Simulation summary

InAl3As4 (Pm), on the lattice of InAl3P4 / GLLB-SC / hole effective mass (harmonic mean over directions) 0.339 m0
fluorite-type In2Pt / r2SCAN / volume per atom 21.9 Å^3/atom; vs observed: volume 21.48 Å³/atom (diffraction)
tetragonal Rh2W5Ta (No. 115) / r2SCAN / density of states N(E) averaged over approximately E_F ± 0.2 eV 1.016 states/eV per atom
orthorhombic Ag2AsOF5 (No. 44) / r2SCAN / lowest zone-center optical phonon frequency (negative if imaginary) -53.46 1/cm / average high-frequency dielectric constant 2.374 / long-wavelength index of refraction (isotropic average) 1.541
monoclinic PbGe2Te3 (No. 8), -2% biaxial strain in the (001) plane / SevenNet-0 (machine-learned potential) / volume per atom 30.6 Å^3/atom
monoclinic In2AlTe2S2 (No. 8) / BEEF-vdW (remark: doubtful: it includes the strain energy of another functional's geometry) / formation energy from the elements -0.44 eV per atom
BeZnSnSiAs4 (I-4) / HSE06 / calculated band-gap energy 1.32 eV
orthorhombic AgNb5 (No. 65) / r2SCAN / density of states N(E) averaged over approximately E_F ± 0.2 eV 0.931 states/eV per atom
CaLaIr2Sn2 (P4mm) / PBEsol / density of states N(E) averaged over approximately E_F ± 0.4 eV 0.542 states/eV per atom / largest normal-mode wavenumber at the simulation cell's Brillouin-zone center 205.1 1/cm
cubic Mn7Pd (No. 225), -3% biaxial strain in the (001) plane / r2SCAN (remark: doubtful) / volume per atom 15.3 Å^3/atom
tetragonal NiPt2Zr (No. 123) / r2SCAN / density of states N(E) averaged over approximately E_F ± 0.2 eV 0.252 states/eV per atom / mean Fermi speed 2.809 10⁵ m/s
tetragonal ordered Cs0.5Rb1.5Te (No. 115) / r2SCAN / density 3.284 g/cm³ / average nearest-neighbor distance 3.742 Å / cell length a 6.131 Å / cell length c 8.669 Å / average of the 8 shortest interatomic distances from the Te site 3.755 Å
tetragonal ZnCuTi4 (No. 123) / HSE06 / formation energy from the elements -0.14 eV per atom
rhombohedral bismuth oxide (Bi2O3) (No. 167) / optPBE-vdW / volume per atom 16.8 Å^3/atom; vs observed: Bi2O3 (P-421c): volume 16.88 Å³/atom (diffraction)
trigonal LuKSe2 (No. 164) / HSE06 / calculated band-gap energy 2.95 eV
trigonal Ga2Pt2SrBa (No. 164) / WC / calculated band-gap energy 0.00 eV